{"formula": "Sr3NTe", "sg": "Cmcm, orthorhombic", "case": "(130) facet", "xc": "r²SCAN", "surface energy per unit area [J m-2]": 0.38}
{"formula": "Ca2InThTe4", "sg": "I4/mmm", "case": "(100) surface", "xc": "r²SCAN", "remark": "on (100), C next to Th, H to Ca and Th", "r²SCAN co-adsorption energy of adjacent CH4 fragments [eV]": -0.63}
{"formula": "AgHgVO4", "sg": "C2/c, monoclinic", "xc": "HSEsol", "net magnetic moment μ [μB/atom]": 0.00}
{"formula": "Li2MoO4", "sg": "I-42d, tetragonal", "xc": "r2SCAN+U", "bulk elastic modulus [GPa]": 52}
{"formula": "PaVO5", "sg": "Pbcm, orthorhombic", "case": "(001) facet", "xc": "GGA-PBEsol", "surface energy per unit area [J m-2]": 0.74}
{"formula": "GdBiTaV5O18", "sg": "P1", "xc": "HSE", "calculated bandgap [eV]": 3.86}
{"formula": "ZrSe2", "sg": "P-3c1, trigonal", "measured": "ZrSe2 (1T, P-3m1): band gap 1.2 eV", "xc": "optB86b-vdW", "calculated bandgap [eV]": 0.42}
{"formula": "Sb3O4F7", "sg": "P21/m", "xc": "r2SCAN+rVV10", "calculated direct band gap [eV]": 2.59}
{"formula": "CuMg2AlTe4", "sg": "I-4, tetragonal", "case": "(101) facet", "xc": "r²SCAN", "surface energy per unit area [J m-2]": 0.50}
{"formula": "Hf4Mo4C7N", "sg": "P63mc, hexagonal", "xc": "r²SCAN", "bulk elastic modulus [GPa]": 303}
{"formula": "Cu2SiTe2Se", "sg": "Cmc21", "xc": "r²SCAN", "net magnetic moment μ [μB/atom]": 0.00}
{"formula": "Hf3Zr6Pb2C6", "sg": "P-31m", "xc": "r²SCAN", "mean atomic volume [Å^3/atom]": 17.1}